DFT results

[DFT-LDA] Ga in Fmmm: mean density of states in a window of roughly ±0.4 eV centred on EF = 0.351 states/eV per atom, highest zone-center phonon frequency of the computed cell = 183.7 cm⁻¹
[DFT (r2SCAN)] monoclinic ZnCdW2O8 in P2, No. 3, [100] axis strained uniaxially by +1.6%: volume = 11.9 A^3/atom
[DFT (PBEsol)] orthorhombic InGa6Sb7 in Imm2, No. 44, [010] axis strained uniaxially by +1.5%: strain energy = 1.501 meV per atom, applied uniaxial stress (σ > 0 for tension) = 1.129 GPa
[DFT (PBE)] GeSiO4 in C2: electron band mass = 0.59 m_0
[DFT (PBEsol)] trigonal HfTa2C2Si in P-3m1, No. 164: density ρ = 12.36 g cm⁻³, avg. NN distance rNN = 2.280 Å, unit-cell parameter a = 3.144 Å, lattice constant c = 9.298 Å, mean Hf-site bond distance (CN = 6) = 2.291 Å
[mBJ] monoclinic YTaO4 in P2_1, No. 4, strained +3.38% in shear between [001] and [010]: theoretical Eg^dir = 4.606 eV [measured: unstrained YTaO4 (C2/c): band gap 5.0 eV (transmittance)]
[DFT (PBE)] cubic Laves phase LuAl2 in Fd-3m, No. 227, biaxially strained by +1.5% in the (001) plane, cell otherwise fixed: mean density of states in a window of roughly ±0.2 eV centred on EF = 0.594 states/eV per atom, strain energy = 5.649 meV per atom, average of the two in-plane principal stresses (tension taken as positive) = 2.979 GPa
[DFT (PBE)] orthorhombic BiSbO2S2 in Cmmm, No. 65 (remark: doubtful): mean density of states in a window of roughly ±0.2 eV centred on EF = 0.245 states/eV per atom
[DFT (PBE)] monoclinic Pb3ZrTi2O9 in Pm, No. 6 (remark: doubtful): electron band mass = 1.19 m_0
[PBE0] trigonal ordered HgS0.5Se0.5 in P3m1, No. 156, [0001] axis strained uniaxially by +1%: theoretical Eg^dir = 0.517 eV
[PET-MAD-S 1.6 (machine-learned potential)] HfPdGe in P4/nmm: C11 = 95.15 GPa, C12 = 73.66 GPa, C13 = 107.8 GPa, C33 = 229.9 GPa, C44 = -61.40 GPa
[DFT (PBE)] monoclinic TiMo5N6 in C2/m, No. 12: theoretical VBM–CBM gap = 0.00 eV
[PBE+D3] trigonal Ga2NP in P3m1, No. 156, biaxial ε∥ = +1%, (0001) plane: mean density of states in a window of roughly ±0.2 eV centred on EF = 0.082 states/eV per atom
[PW91] B1 BaS, [001] axis strained uniaxially by -2%: theoretical VBM–CBM gap = 2.08 eV [measured: unstrained BaS (rock salt, Fm-3m): band gap 3.78 eV (indirect)]
[MACE-MPA-0 (machine-learned potential)] ZrSiC2 in P3m1 (remark: without LO-TO splitting): ω_max(Γ) = 712 cm⁻¹
[MACE-MPA-0 (machine-learned potential)] rhombohedral IrCu6Al in R-3m, No. 166, biaxially strained by -3% in the (0001) plane, cell otherwise fixed: strain energy = 27.63 meV per atom, average of the two in-plane principal stresses (tension taken as positive) = -12.70 GPa
[DFT (PBEsol)] hcp Ru in P6_3/mmc, No. 194, pressurized to 6 GPa: unit-cell parameter a = 2.674 Å, lattice constant c = 4.229 Å, density ρ = 12.82 g cm⁻³, avg. NN distance rNN = 2.618 Å, minimum distance from Ru to its nearest neighbors = 2.618 Å, maximum distance from Ru to its first-shell neighbors = 2.674 Å [measured: Ru (P63/mmc) at ambient pressure: a = 2.706, c = 4.281 Å (single crystal, 293 K, X-ray diffraction), density 12.36 g/cm³ (298 K, X-ray)]
[DFT (PBE)] cubic perovskite SrSnO3: modulus of rigidity (Hill average) = 89.42 GPa, VRH-averaged elastic modulus E = 222.3 GPa, C11 = 279.5 GPa, C12 = 76.74 GPa, C44 = 82.24 GPa
[PBE+D3(BJ)] hexagonal Li6CSe in P-6m2, No. 187, pressurized to 6 GPa: mean density of states in a window of roughly ±0.2 eV centred on EF = 0.100 states/eV per atom
[DFT (PBE)] rock-salt NbC in Fm-3m, No. 225: enthalpy of formation = -0.62 eV atom⁻¹ [measured: formation enthalpy -138 kJ/mol (298 K)]
[DFT (PBE)] tetragonal ordered CdS0.8Se0.2 in I4/mmm, No. 139: volume = 21.5 A^3/atom
[RPBE] rhombohedral ordered AlP0.4As0.6 in R3m, No. 160: electron band mass = 0.34 m_0
[optB88-vdW] monoclinic SnPtS4 in C2/m, No. 12, biaxially strained by +3% in the (001) plane, cell otherwise fixed (remark: doubtful): harmonic average of the effective mass of holes over crystal directions = 0.655 m_0
[DFT (PBE)] In2AlSb2As in P3m1: wavenumber of the lowest-lying optical phonon at the Brillouin zone centre (negative if imaginary) = 34.45 cm⁻¹
[DFT (PBEsol)] wurtzite InAs (remark: without LO-TO splitting): ω_max(Γ) = 210 cm⁻¹ [measured: InAs (P63mc): highest zone-centre phonon 217.2 cm⁻¹ (nanostructure, 78 K, Raman scattering)]
[revPBE] rock-salt LaAs, biaxial ε∥ = -3%, (001) plane (remark: doubtful): mean density of states in a window of roughly ±0.2 eV centred on EF = 0.102 states/eV per atom
[PBE+D3(BJ)] trigonal ZrSnS3Se in P3m1, No. 156: unit-cell parameter a = 3.679 Å, lattice constant c = 11.63 Å, density ρ = 4.689 g cm⁻³, avg. NN distance rNN = 2.591 Å, minimum distance from S to its nearest neighbors = 2.550 Å, maximum distance from S to its first-shell neighbors = 2.586 Å
[DFT (PBEsol)] tetragonal Ni2SbBr in P-4m2, No. 115: wavenumber of the lowest-lying optical phonon at the Brillouin zone centre (negative if imaginary) = 76.84 cm⁻¹
[PET-MAD-S 1.6 (machine-learned potential)] tetragonal MgZn3P2S in P4/mmm, No. 123: volume = 18.8 A^3/atom
[DFT (PBE)] α-quartz SiO2 in P3_221, No. 154, biaxial ε∥ = -1%, (0001) plane: unit-cell parameter a = 4.979 Å, lattice constant c = 5.528 Å, density ρ = 2.522 g cm⁻³, avg. NN distance rNN = 1.625 Å, minimum distance from Si to its nearest neighbors = 1.625 Å, maximum distance from Si to its first-shell neighbors = 1.628 Å [measured: unstrained SiO2 (α quartz, P3121): a = 4.9, c = 5.39 Å (298 K); unstrained SiO2 (β-quartz (low-temperature, trigonal), P3121): density 2.65 g/cm³ (298 K)]
[DFT (PBE)] monoclinic NbMo2Se4 in C2/m, No. 12, [001] axis strained uniaxially by +3%: mean density of states in a window of roughly ±0.2 eV centred on EF = 0.521 states/eV per atom, strain energy = 5.709 meV per atom, applied uniaxial stress (σ > 0 for tension) = 3.218 GPa
[DFT (PBEsol)] rhombohedral ScIn2AlO6 in R3, No. 146, under uniaxial strain of +2% in the [0001] direction, other dimensions fixed: theoretical VBM–CBM gap = 2.53 eV